DFT results

1. half-Heusler BiRhZr: r2SCAN (remark: without LO-TO splitting) highest zone-center phonon 192 cm⁻¹
2. SrSiF₆ (R3̄m, no. 166): r2SCAN electronic permittivity 2.13
3. YRuP (P4/nmm), wavelength: 450, thickness: 10: PBEsol chroma C* 8, share of sunlight that a flat surface absorbs 47 %, transmittance of daylight through a film 10 nm thick 24 %, width of the hyperbolic range of photon energy 0.00 eV, contrast of the reflectance between polarisations at 450 nm 21 points
4. Cs2Ca(TeO3)2 (R-3m): r2SCAN+rVV10 volume 20 Å³ per atom
5. MgNaBO₃ (C2/c, no. 15): PBEsol volume 10 Å³ per atom; vs lab value: volume 10.02 Å³/atom (295 K, diffraction)
6. Hg₂Ge₂O₅ (C2, no. 5): r2SCAN with independent particles and HSE06's gap, where absorption reaches 1 per μm (remark: by direct transitions alone, 0.28 eV above the indirect gap) photon energy at which absorption reaches 1 per μm 3.97 eV
7. Li₂K₂SiSe₄ (P2/c, no. 13): r2SCAN formation energy -1.3 eV per atom
8. PtCa₃ (Cmcm, no. 63): r2SCAN width of the hyperbolic range of photon energy 0.00 eV, chroma C* 13, lightness L* 83, redness a* -2, yellowness b* 13, least plasma energy over polarisations 2.14 eV
9. Hg₄B₆O₁₃ (I4̄3m, no. 217): r2SCAN hole mass in the heaviest direction 13.34 mₑ, holes' distance to the next band at their edge 0.13 eV, electrons' least distance to the next band, among the states near their edge 3.05 eV, holes' least distance to the next band, among the states near their edge 0.00 eV, distance from the electrons' edge to the other spin's 0.00 eV, distance from the holes' edge to the other spin's 0.00 eV
10. sulvanite-type TaCu₃Se₄: HSE06 theoretical band gap 2.5 eV; vs lab value: band gap 2.43 eV (powder, optical absorption)
11. ZnGeSbP (P222₁, no. 17): r2SCAN+rVV10 formation energy -0.1 eV per atom
12. BiAgS₂ (R3̄m, no. 166): r2SCAN+D4 formation energy -0.3 eV per atom; vs lab value: BiAgS2 (phase not stated): formation enthalpy -118.6 kJ/mol, or -0.3073 eV/atom (298 K, EMF)
13. Cd₃MgBa₄ (Im3̄m, no. 229): r2SCAN volume 39 Å³ per atom
14. La2AgPaO6 (P63/mmc): r2SCAN theoretical band gap 3.3 eV
15. In₃Li₂ (Cmmm, no. 65): r2SCAN magnetic moment 0.0 μB per atom
16. PbMgZn2Te4 (R3m): r2SCAN density 5.68 g/cm³, energy above competing phases 38 meV/atom, cohesive energy 2.71 eV/atom